{"compound": "YAu3P", "space_group": "I4mm", "method": "mBEEF", "remark": "doubtful: it relaxed to a cell whose proportions differ from the given one's by over 8%", "DOS within ~0.2 eV of E_F [states/eV per atom]": 0.311}
{"compound": "Na2SnCd2Te4", "space_group": "C2/m", "method": "PET-OMat-S (machine-learned potential)", "remark": "without LO-TO splitting", "highest-frequency Γ mode without LO–TO splitting [cm-1]": 158}
{"compound": "Ta4CN", "space_group": "P-3m1", "method": "AM05", "calculated band gap [eV]": 0.0}
{"compound": "HfPtS2Se2", "space_group": "C2/m", "method": "DFT-r2SCAN", "remark": "doubtful: it includes the strain energy of another functional's geometry", "formation enthalpy [eV atom⁻¹]": -1.0}
{"compound": "stannite-type Cu2MnSnSe4", "system": "ε_biax = +1% in the (001) plane", "method": "DFT-HSE06", "net spin moment [Bohr magnetons per atom]": 0.6}
{"compound": "Sr6AsN", "space_group": "C2/m", "system": "under uniaxial strain of -3% in the [100] direction, other dimensions fixed", "method": "CHGNet 0.3.0 (machine-learned potential)", "strain energy [meV atom⁻¹]": 2.787, "uniaxial stress (tension positive) [GPa]": -0.798}
{"compound": "Hf2CuRh", "space_group": "P4/mmm", "method": "DFT-PBEsol", "bulk modulus B_0 [GPa]": 165}
{"compound": "WCrO4", "space_group": "Immm", "method": "PBEsol+SOC", "remark": "doubtful: the cell's symmetry or starting geometry may have kept it from a lower structure", "DOS within ~0.4 eV of E_F [states/eV per atom]": 0.281}
{"compound": "ScGaAl", "space_group": "P4/nmm", "method": "DFT-PBEsol", "ρ_0λ along c [10⁻¹⁶ Ω m²]": 18.82, "VRH Poisson's ratio": 0.255, "longitudinal acoustic velocity (polycrystalline average) [km/s]": 6.001, "transverse acoustic velocity v_T in polycrystalline form [km/s]": 3.440, "elastic-constant Debye temperature T_D [K]": 434.6}
{"compound": "Co2FeAl", "space_group": "Fm-3m", "system": "-3.6% uniaxial strain along [001], other dimensions held", "experimental value": "unstrained Co2FeAl (L2_1 Heusler, partly disordered, Fm-3m): saturation moment per atom = 1.323 μB (SQUID magnetometry)", "method": "DFT-PBEsol", "net spin moment [Bohr magnetons per atom]": 1.2}
{"compound": "NbVF6", "space_group": "I4/mmm", "system": "+1% uniaxial strain along [110], other dimensions held", "method": "DFT (LDA)", "net spin moment [Bohr magnetons per atom]": 0.0}
{"compound": "BaBi2S4", "space_group": "R-3m", "system": "in the SrBi2S4 lattice", "method": "rVV10", "calculated band gap [eV]": 0.8}